{"compound": "ScIn2Al", "space_group": "P4/mmm", "system": "on the lattice of YIn2Al", "method": "DFT (PBEsol)", "remark": "without LO-TO splitting", "highest Γ-point phonon frequency [cm^-1]": 204}
{"compound": "Rb2NbSeBr3F2", "space_group": "Fmm2", "method": "hybrid DFT (HSE06)", "calculated band gap [eV]": 2.69}
{"compound": "TlCdRhCl6", "space_group": "P312", "method": "SCAN", "remark": "doubtful: it includes the strain energy of another functional's geometry", "E_form [eV/atom]": -1.11}
{"compound": "HfCoZn", "space_group": "Cmcm", "method": "r²SCAN+SOC", "density of states within about 0.2 eV of the Fermi energy [states/eV per atom]": 0.494}
{"compound": "SrCaMgAsP", "space_group": "Cmc21", "method": "PET-OMAD-S (machine-learned potential)", "mean atomic volume [A^3/atom]": 24.9}
{"compound": "VMnAl2", "space_group": "F-43m", "system": "-2% uniaxial strain along [110]", "method": "PET-OMat-S (machine-learned potential)", "remark": "without LO-TO splitting", "highest Γ-point phonon frequency [cm^-1]": 404}
{"compound": "Ca2Co4Si2GeSb", "space_group": "Amm2", "method": "SCAN+rVV10", "density of states within about 0.4 eV of the Fermi energy [states/eV per atom]": 0.491}
{"compound": "Nb5Cu", "space_group": "Cmmm", "method": "DFT (r2SCAN)", "mean atomic volume [A^3/atom]": 17.0}
{"compound": "Ba3Ti2O7", "space_group": "Fmm2", "system": "-0.75% uniaxial strain along [010]", "method": "rigid-ion Morse (force field)", "remark": "doubtful", "mean atomic volume [A^3/atom]": 14.3}
{"compound": "Tl4SbAsBi2", "space_group": "I-4", "method": "DFT (PBEsol)", "remark": "without LO-TO splitting", "highest Γ-point phonon frequency [cm^-1]": 167}
{"compound": "Cs3InP2", "space_group": "Ibam", "method": "DFT (r2SCAN)", "mean atomic volume [A^3/atom]": 38.4, "expt.": "Cs3InP2 (P-1): volume = 38.09 Å³/atom (diffraction)"}
{"compound": "Y2GeSi2", "space_group": "Immm", "method": "HSE12s", "remark": "without LO-TO splitting", "highest Γ-point phonon frequency [cm^-1]": 400}
{"compound": "TiSi4TaC6", "space_group": "P3m1", "method": "PET-OMAD-S (machine-learned potential)", "mean atomic volume [A^3/atom]": 11.4}
{"compound": "CsHg4P2As", "space_group": "P4/mmm", "method": "optB88-vdW", "minimum optical phonon frequency ω_min at the Γ point (imaginary modes negative) [cm^-1]": 19.43}
{"compound": "ordered Ga0.5Al0.5Sb", "space_group": "R3m", "method": "DFT (r2SCAN)", "mass per unit volume [g/cm^3]": 4.833, "average nearest-neighbor distance ⟨dNN⟩ [Å]": 2.664, "a [Å]": 4.356, "cell parameter along the c axis [Å]": 21.34, "mean distance d_avg of the 4 nearest atoms from the Sb site [Å]": 2.667}
{"compound": "ordered Hg0.5Cd0.5Se0.75Te0.25", "space_group": "Pm", "method": "PET-OMAD-S+D3(BJ) (machine-learned potential)", "mean atomic volume [A^3/atom]": 28.9}
{"compound": "Ba2SrNa", "space_group": "Cmmm", "system": "on the lattice of Ba2SrCa", "method": "hybrid DFT (HSE06)", "calculated band gap [eV]": 0.00}
{"compound": "ordered Mg0.5Cd0.5Cu2O3", "space_group": "Pmm2", "method": "AM05+U", "mean atomic volume [A^3/atom]": 10.7}
{"compound": "cubic perovskite BaNbO3", "space_group": "Pm-3m", "method": "PET-OMAD-S (machine-learned potential)", "GH [GPa]": 91.13, "polycrystalline Young's modulus (Hill) [GPa]": 233.5, "elastic stiffness constant C11 [GPa]": 336.8, "elastic stiffness constant C12 [GPa]": 98.54, "elastic stiffness constant C44 [GPa]": 76.10, "ν_VRH": 0.281}
{"compound": "LiNiAl2", "space_group": "Fm-3m", "system": "on the lattice of LiPtAl2", "method": "MS0", "density of states within about 0.2 eV of the Fermi energy [states/eV per atom]": 0.259, "average Fermi velocity [10⁵ m/s]": 9.384, "largest atomic spin magnetic moment [μ_B]": 0.000}
{"compound": "TiMoRuPt", "space_group": "Ama2", "method": "hybrid DFT (HSE06)", "mean atomic volume [A^3/atom]": 14.9}
{"compound": "BaGa4Ge3", "space_group": "P4/mmm", "method": "DFT (r2SCAN)", "E_form [eV/atom]": -0.19}
{"compound": "AlAu3", "space_group": "Pm-3m", "method": "vdW-DF-cx", "E_form [eV/atom]": -0.20}
{"compound": "Zn3Al", "space_group": "Pm-3m", "method": "PET-OMat-S (machine-learned potential)", "maximum zone-centre vibrational frequency of the computational cell [cm^-1]": 238.6}